Computed values

Si5C4Sn (R3m, #160), under 5 GPa pressure
functional: GFN1-xTB (tight binding)
volume: 13.9 Å^3/atom

antifluorite diiridium phosphide
functional: PBEsol
volume: 14.2 Å^3/atom
observed: volume = 14.19 Å³/atom (diffraction)

ZrGeTe (P4/nmm, #129)
functional: r2SCAN+rVV10
volume: 21.6 Å^3/atom
observed: volume = 21.42 Å³/atom (diffraction)

CdCaLi4Ge2 (R-3m, #166), +2% (0001) biaxial strain
functional: SevenNet-0 (machine-learned potential)
volume: 18.4 Å^3/atom